Measurements on CaNi2 (Fd-3m) find a band gap of 0 eV (a metal, no gap). C15 CaNi2 in Fd-3m, cubic was studied in AM05, where its computed band gap equals 0.00 eV.
In experiments on unstrained ScN (Fm-3m), the band gap is 0.9 eV. ScN (scandium(III) nitride) in P63/mmc, hexagonal (under biaxial strain of +1.5% in the (0001) plane, other dimensions fixed) was studied in GW (G0W0 from PBE), where its computed band gap equals 1.63 eV.
calcium hafnium oxide (Ca4HfO6) in R-3c, rhombohedral was studied in PBE0@PBE, where its computed band gap equals 6.34 eV.
Within HSE06@PBE, beryllium zinc sulfide (BeZnS2) in P3m1, trigonal (under biaxial strain of +3% in the (0001) plane, other dimensions fixed) is found to have a computed band gap of 4.09 eV.